tetragonal HgPb4SeTe4 (space group No. 139) by DFT-PBEsol => C44 10.99 GPa, Poisson's ratio from the Hill-averaged bulk and shear moduli 0.281, isotropic aggregate VP 2.901 km s⁻¹, isotropic aggregate VS 1.602 km s⁻¹, elastic-constant Debye temperature TD 168.0 K
trigonal Mg2PbSe2Te (space group No. 156) by PET-OMAD-S (machine-learned potential) => C44 34.82 GPa, Poisson's ratio from the Hill-averaged bulk and shear moduli 0.273, isotropic aggregate VP 3.860 km s⁻¹, isotropic aggregate VS 2.156 km s⁻¹, elastic-constant Debye temperature TD 245.9 K
Pt2Cu3 (space group R-3m) by PET-OMat-S (machine-learned potential) => C44 48.90 GPa, Poisson's ratio from the Hill-averaged bulk and shear moduli 0.333, isotropic aggregate VP 4.374 km s⁻¹, isotropic aggregate VS 2.189 km s⁻¹, elastic-constant Debye temperature TD 306.2 K
rhombohedral MgNi4Sn2Sr (space group No. 166) by SevenNet-l3i5 (machine-learned potential) => C44 24.08 GPa, Poisson's ratio from the Hill-averaged bulk and shear moduli 0.354, isotropic aggregate VP 4.014 km s⁻¹, isotropic aggregate VS 1.908 km s⁻¹, elastic-constant Debye temperature TD 244.0 K
PtPd6Au (space group P4/mmm) by PET-OMat-S (machine-learned potential) => C44 61.73 GPa, Poisson's ratio from the Hill-averaged bulk and shear moduli 0.401
rocksalt thorium mononitride by DFT-PBEsol => C44 72.75 GPa, Poisson's ratio from the Hill-averaged bulk and shear moduli 0.295, isotropic aggregate VP 5.093 km s⁻¹, isotropic aggregate VS 2.747 km s⁻¹, elastic-constant Debye temperature TD 356.3 K; vs experiment: Debye temperature = 284 K (calorimetric)
trigonal C2In2NbZr3 (space group No. 156) by MACE-MPA-0 (machine-learned potential) => C44 74.97 GPa, Poisson's ratio from the Hill-averaged bulk and shear moduli 0.268, isotropic aggregate VP 5.723 km s⁻¹, isotropic aggregate VS 3.222 km s⁻¹, elastic-constant Debye temperature TD 409.1 K
rhombohedral AlPdSr2 (space group No. 160) by DFT (LDA) => C44 3.30 GPa
hexagonal Cu2In3Ti3 (space group No. 189) by SevenNet-l3i5 (machine-learned potential) => C44 41.38 GPa, Poisson's ratio from the Hill-averaged bulk and shear moduli 0.343, isotropic aggregate VP 4.348 km s⁻¹, isotropic aggregate VS 2.126 km s⁻¹, elastic-constant Debye temperature TD 272.2 K
alpha-silver gallium oxide by PET-OMat-S (machine-learned potential) => C44 15.91 GPa, Poisson's ratio from the Hill-averaged bulk and shear moduli 0.344
trigonal Al2C4Ti3W3 (space group No. 156) by MACE-MPA-0 (machine-learned potential) => C44 162.0 GPa, Poisson's ratio from the Hill-averaged bulk and shear moduli 0.250, isotropic aggregate VP 7.178 km s⁻¹, isotropic aggregate VS 4.144 km s⁻¹, elastic-constant Debye temperature TD 594.3 K
trigonal CoCu2 (space group No. 164) by EAM (force field) => C44 46.06 GPa, Poisson's ratio from the Hill-averaged bulk and shear moduli 0.316, isotropic aggregate VP 4.835 km s⁻¹, isotropic aggregate VS 2.506 km s⁻¹, elastic-constant Debye temperature TD 368.9 K
MnPt6In (space group P4/mmm) by PET-OMat-S (machine-learned potential) => C44 70.56 GPa, Poisson's ratio from the Hill-averaged bulk and shear moduli 0.371, isotropic aggregate VP 3.816 km s⁻¹, isotropic aggregate VS 1.728 km s⁻¹, elastic-constant Debye temperature TD 230.9 K
tetragonal CoCr8 (space group No. 139) by MEAM (force field) => C44 106.9 GPa, Poisson's ratio from the Hill-averaged bulk and shear moduli 0.266, isotropic aggregate VP 6.610 km s⁻¹, isotropic aggregate VS 3.730 km s⁻¹, elastic-constant Debye temperature TD 543.5 K
WPt7 (space group I4/mmm) by EAM (force field) => C44 65.29 GPa, Poisson's ratio from the Hill-averaged bulk and shear moduli 0.408, isotropic aggregate VP 3.821 km s⁻¹, isotropic aggregate VS 1.505 km s⁻¹, elastic-constant Debye temperature TD 204.0 K
rhombohedral ordered MgSe0.125Te0.875 (space group No. 160) by MACE-MPA-0 (machine-learned potential) => C44 10.33 GPa, Poisson's ratio from the Hill-averaged bulk and shear moduli 0.353, isotropic aggregate VP 3.872 km s⁻¹, isotropic aggregate VS 1.847 km s⁻¹, elastic-constant Debye temperature TD 192.3 K
rhombohedral CuRuSrZn (space group No. 160) by PET-OMat-S (machine-learned potential) => C44 12.13 GPa, Poisson's ratio from the Hill-averaged bulk and shear moduli 0.311
tetragonal ordered Ta0.75Nb0.25Ru (space group No. 139) by PET-MAD-S 1.6 (machine-learned potential) => C44 42.44 GPa, Poisson's ratio from the Hill-averaged bulk and shear moduli 0.384, isotropic aggregate VP 4.422 km s⁻¹, isotropic aggregate VS 1.916 km s⁻¹, elastic-constant Debye temperature TD 256.6 K
tetragonal Al3CuMo2 (space group No. 123) by PET-OMat-S (machine-learned potential) => C44 51.10 GPa, Poisson's ratio from the Hill-averaged bulk and shear moduli 0.331, isotropic aggregate VP 5.700 km s⁻¹, isotropic aggregate VS 2.865 km s⁻¹, elastic-constant Debye temperature TD 387.5 K
HgCd2S2Se (space group R3m) by PET-OMAD-S+D3(BJ) (machine-learned potential) => C44 12.44 GPa, Poisson's ratio from the Hill-averaged bulk and shear moduli 0.393, isotropic aggregate VP 3.608 km s⁻¹, isotropic aggregate VS 1.514 km s⁻¹, elastic-constant Debye temperature TD 173.8 K
tetragonal Ag4Au4Pb (space group No. 139) by MACE-MPA-0 (machine-learned potential) => C44 23.90 GPa, Poisson's ratio from the Hill-averaged bulk and shear moduli 0.412, isotropic aggregate VP 2.709 km s⁻¹, isotropic aggregate VS 1.046 km s⁻¹, elastic-constant Debye temperature TD 131.8 K
AgIn6Sb (space group P4/mmm) by MACE-MPA-0 (machine-learned potential) (remark: doubtful: it relaxed to a cell whose proportions differ from the given one's by over 8%) => C44 5.32 GPa, Poisson's ratio from the Hill-averaged bulk and shear moduli 0.444, isotropic aggregate VP 2.454 km s⁻¹, isotropic aggregate VS 0.778 km s⁻¹, elastic-constant Debye temperature TD 89.08 K
rhombohedral mercury selenide (space group No. 160) by DFT-PBEsol => C44 11.89 GPa, Poisson's ratio from the Hill-averaged bulk and shear moduli 0.374, isotropic aggregate VP 2.958 km s⁻¹, isotropic aggregate VS 1.327 km s⁻¹, elastic-constant Debye temperature TD 145.0 K; vs experiment: HgSe (F-43m): Poisson's ratio = 0.361 (isotropic average of measured elastic constants); HgSe (sphalerite, F-43m): Debye temperature = 153 K (0 K)
Rh2CoPtAl4 (space group R-3m) by MACE-MPA-0 (machine-learned potential) => C44 59.16 GPa, Poisson's ratio from the Hill-averaged bulk and shear moduli 0.345, isotropic aggregate VP 5.683 km s⁻¹, isotropic aggregate VS 2.764 km s⁻¹, elastic-constant Debye temperature TD 389.6 K
Sc5Au3 (space group P4/mmm) by MACE-MPA-0 (machine-learned potential) => C44 41.16 GPa, Poisson's ratio from the Hill-averaged bulk and shear moduli 0.286, isotropic aggregate VP 3.401 km s⁻¹, isotropic aggregate VS 1.863 km s⁻¹, elastic-constant Debye temperature TD 223.8 K
Ba3As2Bi (space group P-62m) by PET-OMat-S+D3(BJ) (machine-learned potential) => C44 13.10 GPa, Poisson's ratio from the Hill-averaged bulk and shear moduli 0.307, isotropic aggregate VP 2.983 km s⁻¹, isotropic aggregate VS 1.575 km s⁻¹, elastic-constant Debye temperature TD 155.1 K
rhombohedral Bi2Ga7P2Sb3 (space group No. 160) by PET-OMat-S (machine-learned potential) => C44 24.05 GPa, Poisson's ratio from the Hill-averaged bulk and shear moduli 0.259, isotropic aggregate VP 3.781 km s⁻¹, isotropic aggregate VS 2.157 km s⁻¹, elastic-constant Debye temperature TD 234.2 K
cubic Ba2CaO6U (space group No. 225) by DFT-PBEsol => C44 45.21 GPa, Poisson's ratio from the Hill-averaged bulk and shear moduli 0.289, isotropic aggregate VP 5.120 km s⁻¹, isotropic aggregate VS 2.791 km s⁻¹, elastic-constant Debye temperature TD 366.9 K
rhombohedral S4Se4Sn3W (space group No. 160) by SevenNet-l3i5 (machine-learned potential) => C44 14.87 GPa, Poisson's ratio from the Hill-averaged bulk and shear moduli 0.291, isotropic aggregate VP 3.084 km s⁻¹, isotropic aggregate VS 1.675 km s⁻¹, elastic-constant Debye temperature TD 188.0 K
tetragonal HfPdRhZn (space group No. 119) by PET-OMat-S (machine-learned potential) => C44 77.03 GPa, Poisson's ratio from the Hill-averaged bulk and shear moduli 0.344, isotropic aggregate VP 4.528 km s⁻¹, isotropic aggregate VS 2.208 km s⁻¹, elastic-constant Debye temperature TD 294.2 K
tetragonal AlNb8 (space group No. 139), on the lattice of Nb8In by PET-OMAD-S (machine-learned potential) => C44 23.54 GPa, Poisson's ratio from the Hill-averaged bulk and shear moduli 0.441
cubic Fe3V (space group No. 223) by DFT (r2SCAN) (remark: doubtful) => C44 50.37 GPa, maximum local spin moment 2.650 μ_B, Poisson's ratio from the Hill-averaged bulk and shear moduli 0.280, isotropic aggregate VP 5.901 km s⁻¹, isotropic aggregate VS 3.264 km s⁻¹, elastic-constant Debye temperature TD 469.3 K